First-principles data

When tetragonal Ta3MoC4 [#139] is calculated with HSE, the E_form is -0.51 eV per atom. When Ni2PdCuSn4 [P-3m1] is calculated with SevenNet-l3i5 (machine-learned potential), the single-crystal elastic constant C44 is 41.63 GPa, the Poisson's ratio (Hill) is 0.407, the isotropic aggregate VP is 3.805 km/s, the aggregate shear-wave velocity VS is 1.509 km/s and the Debye temperature derived from elastic moduli is 192.0 K. We ran PET-OMat-S (machine-learned potential) on Co5AgCu [I4mm] and found that its E_form is 0.20 eV per atom. When NaHgSe [C2/m] is calculated with GGA-PBEsol, the Debye temperature derived from elastic moduli is 92.81 K. When tetragonal Ba4Bi2O [#107] is calculated with r²SCAN, the calculated min. direct gap is 0.924 eV. We ran GGA-PBEsol on trigonal Rh5Co [#164] ((0001)-plane biaxial strain: +1%, cell clamped out of plane) and found that its magnetic moment is 0.32 μB per atom. When triclinic Hf3PtSe8 [#1] ((001)-plane biaxial strain: -3%, cell clamped out of plane) is calculated with HSE06+D3, the average distance from each atom to its closest neighbor is 2.564 Å, the distance from selenium to the closest atom in its first coordination shell is 2.506 Å and the distance from Se to its farthest first-shell neighbor is 2.709 Å. We ran r²SCAN on orthorhombic AgZn2GaO4 [#40] (remark: doubtful: the gap is so narrow that the bands may be inverted) and found that its directional harmonic mean hole mass ⟨1/mh*⟩⁻¹ is 0.516 mₑ. When orthorhombic ordered ZnS0.25Se0.75 [#26] is calculated with PET-MAD-S 1.6 (machine-learned potential), the energy relative to the Pmn21 ordering is 0.689 meV per atom. When Fe3CoPt2 [P2/m] (-1.2% biaxial strain in the (010) plane) is calculated with GGA-PBEsol, the volume is 12.4 A^3/atom. When orthorhombic PdPtNi4B2 [#38] ((001)-plane biaxial strain: +0.8%) is calculated with WC, the calculated energy gap is 0.00 eV. When 3R-MoSe2 [R3m] is calculated with DFT-LDA, the electron effective mass is 0.57 mₑ. When MoSe2 (1H monolayer, P63/mmc) is measured, the electron mass is 0.8 m_e (monolayer, temperature dependence of Shubnikov-de Haas oscillation amplitude). When hexagonal MoCo3B2 [#191] (fixed NbCo3B2 cell) is calculated with PBEsol+SOC (remark: doubtful), the density of states within about 0.2 eV of the Fermi energy is 0.905 states/eV per atom. We ran r2SCAN+rVV10 on TiNi5Cu2 [I4/mmm] (+1.6% biaxial strain in the (001) plane, other dimensions held) (remark: doubtful: the average over energy may be far from the value at the Fermi level itself, and can even change the other way) and found that its density of states within about 0.2 eV of the Fermi energy is 0.708 states/eV per atom. We ran r²SCAN on tetragonal NbRu5CoAl5 [#119] (under an applied pressure of 3 GPa) and found that its length of lattice vector a is 4.219 Å, its c is 17.86 Å, its ρ_calc is 8.275 g cm⁻³, its average distance from each atom to its closest neighbor is 2.564 Å, its distance from aluminum to the closest atom in its first coordination shell is 2.538 Å and its distance from Al to its farthest first-shell neighbor is 3.053 Å. We ran r2SCAN+D3(BJ)+SOC on trigonal FrKNaAs [#164] (remark: doubtful: it relaxed to a cell whose proportions differ from the given one's by over 8%) and found that its volume is 37.5 A^3/atom.